Computed values

Compound, Space group, Theory, Mean atomic volume [A^3/atom], measured
BaPb3O4, P-62c, r²SCAN+rVV10, 20, -
MnMoSeO6, No. 18, r²SCAN+U+rVV10, 13, -
Ni3P2, No. 12, r²SCAN, 12, -
CaGa, No. 166, r²SCAN, 29, -
PrB12, Fm-3m, r²SCAN, 8, -
NaCHN4·H2O, No. 51, r²SCAN+rVV10, 10, volume = 10.64 Å³/atom (diffraction)
Cu11Sb3, No. 38, r²SCAN, 14, volume = 13.92 Å³/atom (diffraction)
Ba2ZnV2O8, No. 14, r²SCAN+U, 15, volume = 15.12 Å³/atom (diffraction)